Computed values

[DFT (PBEsol)] In2Ga3As5 (space group I-4m2), +1.5% uniaxial strain along [110] (remark: without LO-TO splitting): top zone-centre optical mode = 258 1/cm [lab value: unstrained In0.4Ga0.6As (alloy, F-43m): highest zone-centre phonon = 260 cm⁻¹ (far-infrared reflectivity)]
[DFT (PBEsol)] 6H-SiC (space group P63mc), +1.2% biaxial strain in the (11-20) plane: lattice constant a = 3.105 Å, c-axis length = 15.30 Å, D_calc = 3.152 g cm⁻³, mean nearest-neighbour distance = 1.894 Å, minimum first-shell distance around Si = 1.893 Å, longest Si bond length in the first coordination shell = 1.914 Å [lab value: unstrained SiC (hexagonal (listed as wurtzite), P63mc): a = 3.081, c = 15.117 Å; unstrained SiC (α (6H), P63mc): density = 3.2 g/cm³]